Computed values

According to PBE, rhombohedral In2 N1 P1 [R3m, rhombohedral] has a formation enthalpy of 0.1 eV/atom.
According to PET-OMat-S (machine-learned potential), trigonal Cd1 Mg2 Se3 [P-3m1, trigonal] has a formation enthalpy of -1.0 eV/atom.
At the PBEsol level, In5AlP6 [Cm] shows a formation enthalpy of -0.3 eV/atom.
According to SevenNet-l3i5 (machine-learned potential), cubic In1 La2 O6 Sc1 [Fm-3m, cubic] has a formation enthalpy of -2.8 eV/atom.
At the SevenNet-0 (machine-learned potential) level, CuAl2-type In₂Cu shows a formation enthalpy of 0.0 eV/atom.
According to PBEsol, cubic Ag3 Sn1 [Fm-3m, cubic] has a formation enthalpy of 0.0 eV/atom. When Ag3 Sn1 (Pmmn) is measured, the formation enthalpy is -18.8 kJ/mol (extrapolated from measurements at 327 to 427 K, at 298 K, by electromotive force measurements).
At the r2SCAN+D3(BJ) level, monoclinic As1 Ga1 In1 N1 [Pm, monoclinic] (remark: doubtful: it includes the strain energy of another functional's geometry) shows a formation enthalpy of -0.1 eV/atom.
According to r²SCAN, monoclinic C2 Hf1 Si1 [Cm, monoclinic] (remark: doubtful: it includes the strain energy of another functional's geometry) has a formation enthalpy of -0.2 eV/atom.
According to PET-MAD-S 1.6 (machine-learned potential), trigonal Hg1 Se1 Te1 Zn1 [P3m1, trigonal] has a formation enthalpy of -0.5 eV/atom.
According to PBE, rhombohedral Cu4 Sb10 Sn1 [R3m, rhombohedral] has a formation enthalpy of 0.2 eV/atom.
According to PET-OMAD-S (machine-learned potential), Ga2TeS [P4/mmm] has a formation enthalpy of -0.3 eV/atom.
According to SevenNet-0 (machine-learned potential), tetragonal As3 Ca2 In3 [P4mm, tetragonal] has a formation enthalpy of -0.4 eV/atom.
According to PBE, triclinic Ge1 S2 Se2 Si1 [P1, triclinic] (ordered, space group P1, 58% unlike pairs) (remark: doubtful: it includes the strain energy of another functional's geometry) has a formation enthalpy of -0.4 eV/atom.
According to WC, tetragonal Al2 Hf1 O6 Pb1 [P4/mmm, tetragonal] (remark: doubtful: it includes the strain energy of another functional's geometry) has a formation enthalpy of -2.5 eV/atom.
At the PET-OMat-S+D3(BJ) (machine-learned potential) level, rhombohedral Bi1 S6 Sb3 [R3m, rhombohedral] shows a formation enthalpy of -0.4 eV/atom.
At the AM05 level, tetragonal Fe1 H6 K2 Li1 [P4/mmm, tetragonal] shows a formation enthalpy of 0.0 eV/atom.